With HSE06, we obtain for Ni3SeO6 in R3 (remark: not the ground state) a calculated bandgap of 1.70 eV.
Calculations on BaSrZr2O6 in Amm2 (+2.4% uniaxial strain along [001]) with r²SCAN yield a calculated bandgap of 3.74 eV.
Calculations on Nb2CN in P-3m1 (P-3m1 order with 25% unlike pairs) with PBEsol yield a calculated bandgap of 0.00 eV.
With HSEsol, we obtain for LaMnO3 in R-3c a calculated bandgap of 0.00 eV. Experiment gives LaMnO3 (perovskite, Pnma) a band gap of 1.1 eV.
Calculations on monoclinic Ba2BiTaO6 with WC yield a calculated bandgap of 2.42 eV. In the lab, Ba2BiTaO6 (R-3) shows a band gap of 3.2 eV (film, 40 nm, optical absorption).
With GW (G₀W₀@LDA), we obtain for cubic AlAs (at 4 GPa) a calculated bandgap of 1.89 eV. Measurements on AlAs (zincblende, F-43m) at ambient pressure find a band gap of 2.13 eV (300 K).
With LDA, we obtain for NbWSe3Te in P3m1 (+3% biaxial strain in the (0001) plane, other dimensions held) a calculated bandgap of 0.00 eV.
Calculations on MgO in Fm-3m (at 20 GPa) with HSE06 yield a calculated bandgap of 7.62 eV. When MgO (Fm-3m) at ambient pressure is measured, the band gap is 7.77 eV (reflectance).
With r²SCAN, we obtain for MnVO4 in Cmmm (+2% biaxial strain in the (001) plane) a calculated bandgap of 0.00 eV.
Calculations on Sc2RuFeO6 in Pmm2 with r²SCAN (remark: doubtful) yield a calculated bandgap of 0.00 eV.
With HSE06@PBE, we obtain for wurtzite AlN in P6_3mc (+3.38% shear strain between [1-100] and [0001]) a calculated bandgap of 5.49 eV. When unstrained AlN (adamantine, P63mc) is measured, the band gap is 6.2 eV (300 K).
Calculations on Ti2NbVN4 in Pmmm (-3% biaxial strain in the (001) plane) with r²SCAN yield a calculated bandgap of 0.00 eV.
Calculations on NaMnF4 in P2_1/c (spins alternating (001) planes) with PBE yield a calculated bandgap of 1.60 eV.
Calculations on MnZnS2 in Cm with r²SCAN yield a calculated bandgap of 1.88 eV.
Calculations on Al2AsSb in P3m1 (-1% biaxial strain in the (0001) plane) with MS2 yield a calculated bandgap of 0.94 eV.
With GW (G₀W₀@LDA), we obtain for HfGeO4 in Cmmm (-2.4% biaxial strain in the (010) plane) a calculated bandgap of 4.02 eV.
With PBE+U, we obtain for wurtzite CuCl in P6_3mc a calculated bandgap of 1.72 eV. In experiments on CuCl (γ), the band gap is 3.39 eV (0 K, direct).
Calculations on zinc-blende GaAs in F-43m with GW (G₀W₀@LDA) yield a calculated bandgap of 0.98 eV. Experimentally, it has a band gap of 1.42 eV (zincblende, 300 K, spectroscopic ellipsometry).
With rev-vdW-DF2, we obtain for MoTiTe4 in P-6m2 a calculated bandgap of 0.00 eV.
Calculations on Y6ScAlN8 in P2/m with HSE06 yield a calculated bandgap of 1.12 eV.
Calculations on In4GaSb5 in Imm2 with PBEsol yield a calculated bandgap of 0.00 eV. When Ga0.2In0.8Sb (alloy, F-43m) is measured, the band gap is 0.23 eV (polycrystal, 300 K, electrical and optical).
Calculations on ScGa3Al2N6 in P3m1 (at 2 GPa) with PBEsol yield a calculated bandgap of 2.67 eV.
With GW (G₀W₀@PBE), we obtain for SnSi2O6 in C2 a calculated bandgap of 6.08 eV.
With HSEsol, we obtain for BaPb2Sn3O9 in P4/mmm a calculated bandgap of 2.35 eV.
With r²SCAN, we obtain for HfNb2Mo3N6 in P3m1 (+3% uniaxial strain along [1-100], other dimensions held) a calculated bandgap of 0.00 eV.
Calculations on MoSeTe in R3m (+1% biaxial strain in the (0001) plane) with HSE06@PBE yield a calculated bandgap of 0.88 eV.
Calculations on cubic perovskite SrTiO3 (+2% biaxial strain in the (110) plane, other dimensions held) with PBEsol yield a calculated bandgap of 1.65 eV. When unstrained SrTiO3 (Pm-3m) is measured, the band gap is 3.2 eV (powder, photoelectrochemical photocurrent spectrum).
With PBE+D3(BJ), we obtain for LiCu4PAs2 in P4/mmm a calculated bandgap of 0.00 eV.
Calculations on GaAl in R-3m (-3% biaxial strain in the (10-10) plane) with PBE yield a calculated bandgap of 0.00 eV.
Calculations on Ta5Nb in P2/m (+2.4% uniaxial strain along [001], other dimensions held) with revPBE yield a calculated bandgap of 0.00 eV.
Calculations on YGaN2 in Cm with LDA yield a calculated bandgap of 1.45 eV.
With PBE0, we obtain for Sr4IBr7 in Cm (on the lattice of Ca4IBr7) a calculated bandgap of 6.05 eV.